Simulation summary

With DFT-r2SCAN, we obtain for Gd3TiO [P-4m2, tetragonal] (remark: doubtful) an elastic stiffness c44 of 51.25 GPa, a largest normal-mode wavenumber at the simulation cell's Brillouin-zone center of 358.7 cm-1, a Voigt-Reuss-Hill Poisson ratio ν_VRH of 0.262, a longitudinal wave velocity of the polycrystalline aggregate of 4.004 km/s, an isotropic aggregate VS of 2.275 km/s and a Debye temperature ΘD from the average sound velocity of 265.7 K.
Calculations on Cd3Hg2Zn3S8 [P3m1, trigonal] with Stillinger-Weber (force field) yield an elastic stiffness c44 of 29.34 GPa, a Voigt-Reuss-Hill Poisson ratio ν_VRH of 0.307, a longitudinal wave velocity of the polycrystalline aggregate of 4.792 km/s, an isotropic aggregate VS of 2.529 km/s and a Debye temperature ΘD from the average sound velocity of 296.6 K.
Calculations on Fe5Sn7 [I4mm, tetragonal] with MACE-MPA-0 (machine-learned potential) yield an elastic stiffness c44 of 35.84 GPa, a Voigt-Reuss-Hill Poisson ratio ν_VRH of 0.294, a longitudinal wave velocity of the polycrystalline aggregate of 4.037 km/s, an isotropic aggregate VS of 2.179 km/s and a Debye temperature ΘD from the average sound velocity of 271.6 K.
With DFT-PBEsol, we obtain for CaLi [Pm-3m, cubic] an elastic stiffness c44 of 12.48 GPa, a Voigt-Reuss-Hill Poisson ratio ν_VRH of 0.263, a longitudinal wave velocity of the polycrystalline aggregate of 4.832 km/s, an isotropic aggregate VS of 2.742 km/s and a Debye temperature ΘD from the average sound velocity of 290.2 K.
With MACE-MPA-0 (machine-learned potential), we obtain for MnInAl2 [I4/mmm, tetragonal] an elastic stiffness c44 of 10.16 GPa, a Voigt-Reuss-Hill Poisson ratio ν_VRH of 0.351, a longitudinal wave velocity of the polycrystalline aggregate of 4.165 km/s, an isotropic aggregate VS of 1.996 km/s and a Debye temperature ΘD from the average sound velocity of 261.1 K.
Calculations on hexagonal LiO [P63/mmc] with MACE-MPA-0 (machine-learned potential) yield an elastic stiffness c44 of 37.98 GPa, a Voigt-Reuss-Hill Poisson ratio ν_VRH of 0.246, a longitudinal wave velocity of the polycrystalline aggregate of 8.156 km/s, an isotropic aggregate VS of 4.736 km/s and a Debye temperature ΘD from the average sound velocity of 761.2 K.
With MACE-MPA-0 (machine-learned potential), we obtain for Nb2VCr [P4/mmm] an elastic stiffness c44 of 8.79 GPa, a Voigt-Reuss-Hill Poisson ratio ν_VRH of 0.431, a longitudinal wave velocity of the polycrystalline aggregate of 5.468 km/s, an isotropic aggregate VS of 1.902 km/s and a Debye temperature ΘD from the average sound velocity of 258.8 K.
Calculations on wurtzite HgTe with optB88-vdW yield an elastic stiffness c44 of 8.70 GPa, a Voigt-Reuss-Hill Poisson ratio ν_VRH of 0.365, a longitudinal wave velocity of the polycrystalline aggregate of 2.590 km/s, an isotropic aggregate VS of 1.195 km/s and a Debye temperature ΘD from the average sound velocity of 119.6 K. In experiments on HgTe (F-43m), the Poisson's ratio is 0.35 (290 K, Hill average from single-crystal stiffnesses), the longitudinal speed of sound is 2.76 km/s (298 K) and the Debye temperature is 141.5 K.
Calculations on RuGa2 [P4/mmm] with MACE-MPA-0 (machine-learned potential) yield an elastic stiffness c44 of 28.12 GPa, a Voigt-Reuss-Hill Poisson ratio ν_VRH of 0.324, a longitudinal wave velocity of the polycrystalline aggregate of 4.556 km/s, an isotropic aggregate VS of 2.324 km/s and a Debye temperature ΘD from the average sound velocity of 303.2 K. Measurements on RuGa2 (orthorhombic TiSi2 type, Fddd) find a Debye temperature of 450 K (ceramic, from elastic constants, ultrasonic pulse echo).
Calculations on MgAlInGeO6 [R3] with MACE-MPA-0 (machine-learned potential) yield an elastic stiffness c44 of 76.29 GPa, a Voigt-Reuss-Hill Poisson ratio ν_VRH of 0.277, a longitudinal wave velocity of the polycrystalline aggregate of 7.326 km/s, an isotropic aggregate VS of 4.066 km/s and a Debye temperature ΘD from the average sound velocity of 616.7 K.
With SevenNet-0 (machine-learned potential), we obtain for Sr2HfPbO6 [R3, rhombohedral] an elastic stiffness c44 of 55.71 GPa, a Voigt-Reuss-Hill Poisson ratio ν_VRH of 0.294, a longitudinal wave velocity of the polycrystalline aggregate of 5.112 km/s, an isotropic aggregate VS of 2.759 km/s and a Debye temperature ΘD from the average sound velocity of 374.7 K.
Calculations on HgCu3S3Te [P3m1, trigonal] with MACE-MPA-0 (machine-learned potential) yield an elastic stiffness c44 of 12.75 GPa, a Voigt-Reuss-Hill Poisson ratio ν_VRH of 0.385, a longitudinal wave velocity of the polycrystalline aggregate of 3.655 km/s, an isotropic aggregate VS of 1.578 km/s and a Debye temperature ΘD from the average sound velocity of 190.5 K.